| formula | symmetry | case | measured | method | remark | result |
|---|---|---|---|---|---|---|
| Ca2H3NO6 | P-62m | - | - | r2SCAN | - | static dielectric constant 9.5 |
| In2SeS | P-6m2 | - | - | PET-MAD-S 1.6+D3(BJ) (machine-learned potential) | - | minimum optical phonon frequency ω_min at the Γ point (imaginary modes negative) 20.15 cm-1 |
| triclinic Mn4Al11 | - | under biaxial strain of +1.2% in the (100) plane | - | PET-OMat-S (machine-learned potential) | - | E_strain 2.485 meV/atom; ⟨σ∥⟩ (tension positive) 2.258 GPa |
| monoclinic Li1 Na2 S6 Sc3 | P2/m | - | - | PBE | - | ρ 2.823 g/cm^3; mean NN distance 2.556 Å; lattice parameter a 6.399 Å; b-axis length 3.806 Å; lattice constant c 9.192 Å; β (conventional cell) 92.51 degrees |
| tetragonal C1 N1 Ti2 | P4/mmm | [100] axis strained by +1.6%, remaining dimensions unchanged | - | PBEsol | without LO-TO splitting | ω_max(Γ) 611 cm-1 |
| monoclinic Al6 Ta1 Ti1 | C2/m | under biaxial strain of +2% in the (001) plane | - | PET-OMat-S (machine-learned potential) | - | E_strain 8.690 meV/atom; ⟨σ∥⟩ (tension positive) 4.390 GPa |
| ScNbN2Cl2 | P-6m2 | - | - | MACE-MPA-0 (machine-learned potential) | without LO-TO splitting | ω_max(Γ) 926 cm-1 |
| tetragonal ordered NaCl0.8I0.2 | P4/mmm | - | - | PBE | - | cell volume per atom 26.4 Å³/atom |
| orthorhombic lead zirconate (PbZrO3) | Pnma | under uniaxial strain of +3% in the [010] direction | - | PBE | - | electron effective mass m* 0.40 m_e |
| MoGeSi | I4mm | - | - | PBE | - | cell volume per atom 14.5 Å³/atom |
| KLaSn2O6 | P4/mmm | - | - | LDA | doubtful | hole effective mass mh* harmonically averaged over directions 2.112 m_e |
| tetragonal Ba2 O6 Ru1 Ta1 | P4/mmm | under biaxial strain of +2% in the (001) plane | - | PBEsol | - | electronic DOS in a window of about ±0.2 eV centered on the Fermi energy 0.305 states/eV per atom; spin polarisation of the electronic states near the Fermi level -37.43 %; largest on-site spin moment 0.905 μ_B; E_strain 12.89 meV/atom; ⟨σ∥⟩ (tension positive) 7.579 GPa |
| tetragonal potassium bifluoride (KHF2) | I4/mcm | [100] axis strained by +1.5%, remaining dimensions unchanged | - | HSE06@PBE | - | calculated minimum direct energy gap 9.775 eV |
| glaserite-type Na3FeP2O8 | - | - | saturation moment per atom = 0.375 μB (powder, in a saturating field, 1.4 K, pulsed-field magnetisation to 50 T) | r2SCAN | - | magnetic moment per atom 0.36 μ_B/atom |
| B-tantalum pentoxide | - | sheared by +2.25% between the [001] and [010] axes | - | r2SCAN | doubtful | electron effective mass m* 1.49 m_e |
| monoclinic Nb2 S7 Se1 W2 | Pm | under uniaxial strain of -1.2% in the [100] direction | - | PBE+D3(BJ) | - | calculated band gap 0.00 eV |
| tetragonal Ge1 Li2 O5 Ti1 | P4/nmm | under 15 GPa | Ge1 Li2 O5 Ti1 (P4/nmm) at ambient pressure: a = 6.611, c = 4.437 Å (X-ray powder diffraction) | PBEsol | - | lattice parameter a 6.534 Å; lattice constant c 4.013 Å; ρ 4.155 g/cm^3; mean NN distance 1.768 Å; shortest center-to-vertex distance in the Ge coordination polyhedron 1.726 Å; longest Ge bond length in the first coordination shell 1.726 Å |
| PbSrTi2O6 | Pmm2 | - | - | optB86b-vdW | doubtful | electron effective mass m* 0.95 m_e |
| Sc2InAlN4 | P2/m | -1% biaxial strain in the (001) plane | - | PBE | - | calculated band gap 1.36 eV |
| WMo2S6 | - | sheet, +1.2% biaxial strain in its plane | - | RPBE+SOC | - | EA 4.39 eV |
| hexagonal Er1 Zn5 | P6/mmm | under uniaxial strain of -1.5% in the [0001] direction | unstrained Er1 Zn5 (P6/mmm): volume = 17.54 Å³/atom (diffraction) | PBE | doubtful: the cells may be in different spin or electronic states, so their differences needn't come from the stated change | cell volume per atom 17.3 Å³/atom |
| rhombohedral K1 O2 Sb1 | R-3m | - | - | MACE-MPA-0 (machine-learned potential) | - | minimum optical phonon frequency ω_min at the Γ point (imaginary modes negative) -173.5 cm-1 |
| hexagonal Al1 N6 Sc5 | P-6m2 | - | - | WC | - | cell volume per atom 12.7 Å³/atom |
| trigonal As1 Cl1 Co1 Mg1 | P3m1 | - | - | PBEsol | - | formation energy -0.04 eV per atom |
| Mo2PtAg | Pmm2 | -2% uniaxial strain along [001] | - | PBE | - | longest Pt bond length in the first coordination shell 2.867 Å; average lateral strain 0.528 % |
| CdHgZn6S8 | P3m1 | +4.5% shear strain between [11-20] and [1-100] | - | HSE06@PBE | - | calculated band gap 1.76 eV |
| orthorhombic Al1 As2 In2 N1 | Imm2 | - | - | SCAN | - | electronic DOS in a window of about ±0.2 eV centered on the Fermi energy 0.051 states/eV per atom |
| monoclinic Fe7 Ni3 Rh4 | Pm | - | - | PBE | doubtful: it includes the strain energy of another functional's geometry | formation energy -0.02 eV per atom |
| hexagonal Ag1 Al1 | P-6m2 | under biaxial strain of +2.4% in the (0001) plane | - | PET-MAD-S 1.6 (machine-learned potential) | - | E_strain 6.981 meV/atom; ⟨σ∥⟩ (tension positive) 2.745 GPa |
| bcc iron | - | - | saturation moment per atom = 2.2 μB (bcc, 0 K) | LDA | - | magnetic moment per atom 2.09 μ_B/atom |
| Rb2FBr | P4/mbm | - | - | PBE | - | electron effective mass m* 0.42 m_e |
| defect chalcopyrite cadmium gallium telluride | I-4 | under biaxial strain of +3.6% in the (001) plane | unstrained CdGa2Te4 (I-4): volume = 31.32 Å³/atom (diffraction) | CHGNet 0.3.0 (machine-learned potential) | - | cell volume per atom 34.6 Å³/atom |